First-principles data

formula	space group	system	method	remark	result	measured
alpha-cesium chloride	Pm-3m	-	LAK	-	atomic volume 35.3 A^3/atom	volume 34.84 Å³/atom (diffraction)
WMoSe4	Pmma	+1% biaxial strain in the (001) plane	PET-OMAD-S+D3(BJ) (machine-learned potential)	-	atomic volume 19.0 A^3/atom	-
SrNbO2S	P4/mmm	-	DFT (LDA)	-	unit-cell edge length a 4.011 Å; cell length c 4.853 Å; density 5.202 g cm⁻³; nearest-neighbor distance averaged over all atoms 2.256 Å	-
zincblende magnesium telluride	-	-	DFT-r2SCAN	without LO-TO splitting	top zone-centre optical mode 238 cm^-1	MgTe (phase not stated): zone-centre TO phonon 235 cm⁻¹ (300 K, Raman spectroscopy)